Simulation summary

Crystal & Symmetry & Case & Functional & Calculated band gap [eV] & experiment \\
\hline
SnMgO2 & P4mm & - & PBE0+D3(BJ) & 2.91 & - \\
CuAu-ordered GaP₀.₅As₀.₅ & - & +0.5% uniaxial strain along [001] & PBE+D3(BJ) & 0.94 & unstrained GaP0.5As0.5 (alloy, F-43m): band gap = 2.0 eV (300 K) \\
ordered In₀.₅Ga₀.₂₅Al₀.₂₅N & Cm, no. 8 & - & HSE06@PBE & 1.61 & - \\
Li₂TaSbO₆ & C2/m, no. 12 & - & r2SCAN+rVV10 & 3.93 & - \\
Y2AlN3 & P-3m1 & at 8 GPa & HSE06@PBE & 1.48 & - \\
NbWMo₂S₈ & Pmm2, no. 25 & at 6 GPa & PBEsol & 0.00 & - \\
Mg2SiO4 & I4/mmm & - & HSE06@PBE & 5.24 & Mg2SiO4 (forsterite, Pnma): band gap = 8.4 eV (single crystal) \\
L10 TiGa & - & -2.4% biaxial strain in the (001) plane & PBEsol & 0.00 & - \\